ordered Zr0.5Ti0.5N (P-6m2), initialized in the P-6m2 phase
functional: SCAN
calculated energy band gap: 0.0 eV

CuInBr4 (C2/m), under 2 GPa
functional: LDA (VWN)
calculated energy band gap: 0.3 eV

Sn2HfSiO8 (Cmm2), at the lattice parameters of Sn2GeSiO8
functional: PBE0
calculated energy band gap: 5.4 eV

In6N5P (Cm)
functional: DFT-HSE06
calculated energy band gap: 0.0 eV

zirconium molybdate (ZrMo2O8), nanosheet, uniaxial strain εyy = +1.6%, y in-plane and ⊥ shortest lattice vector
functional: PBE+U
calculated energy band gap: 3.4 eV

MgZn2S2Se (P3m1), under biaxial strain of +3% in the (0001) plane
functional: GW (G0W0 from PBEsol)
calculated energy band gap: 2.4 eV

high quartz (silica), under biaxial strain of +1.2% in the (10-10) plane
functional: HSE06@PBE
calculated energy band gap: 7.3 eV
expt.: unstrained SiO2 (amorphous, fused silica): band gap = 8.9 eV

β-gallium selenide (P6_3/mmc)
functional: HSEsol
calculated energy band gap: 1.6 eV
expt.: band gap = 2.0 eV

Cu2FeSSe2 (P3m1)
functional: DFT-HSE06
calculated energy band gap: 0.0 eV

In2GaP3 (Cm)
functional: PBE+D3
calculated energy band gap: 0.8 eV

Pt6PbSb (P4/mmm), [110] axis strained uniaxially by +0.75%
functional: DFT-PBEsol
calculated energy band gap: 0.0 eV

ordered Ba0.5Ca0.5SnO3 (P4/mmm)
functional: DFT-PBE
calculated energy band gap: 1.3 eV

ordered MoSe1.25S0.75 (Cm), [010] axis strained uniaxially by +0.5%
functional: LAK
calculated energy band gap: 1.0 eV

SbGaSe2Te (C2/m), +3% biaxial strain in the (100) plane
functional: PBE+D3(BJ)
calculated energy band gap: 0.0 eV

Ni2InSb (Pmn2_1), +5.4% shear, axes [001] and [010]
functional: DFT-PBE
calculated energy band gap: 0.0 eV

ordered ZnS0.5Se0.5 (P3m1), uniaxial [11-20] strain of +4.5%, laterally clamped
functional: PBEsol+D3(BJ)
calculated energy band gap: 1.6 eV

GaAlO3 (R3c)
functional: WC
calculated energy band gap: 3.9 eV
expt.: GaAlO3 (alloy, R-3c): band gap = 6.45 eV (film, XPS energy-loss onset)

ZnGaAl (P4mm)
functional: DFT-PBEsol
calculated energy band gap: 0.0 eV

CdCl2-type NiI2 (R-3m)
functional: DFT-PBE
remark: not the ground state; doubtful: the gap is so narrow that the bands may be crossed or inverted
calculated energy band gap: 0.1 eV
expt.: band gap = 1.7 eV (charge-transfer gap)

AlB2P2Sb (P3m1), at 5 GPa
functional: HSE06@PBE
calculated energy band gap: 0.9 eV

CdI2-type magnesium iodide, +2.25% shear, axes [1-100] and [11-20]
functional: HSE06@PBE
calculated energy band gap: 4.4 eV

Sn3Ge4C (P3m1), under biaxial strain of -2.25% in the (10-10) plane
functional: DFT (LDA)
calculated energy band gap: 0.0 eV

SnSi7 (R3m), on the lattice of GeSi7
functional: GFN1-xTB (tight binding)
remark: doubtful: so small a gap may close between the k-points
calculated energy band gap: 0.1 eV

ordered MoSe1.5Te0.5 (P3m1), under biaxial strain of -1.2% in the (0001) plane
functional: HSE06@PBE
calculated energy band gap: 1.0 eV
expt.: MoSe1.5Te0.5 (alloy, P63/mmc): optical gap = 1.42 eV (1 layer, photoluminescence peak)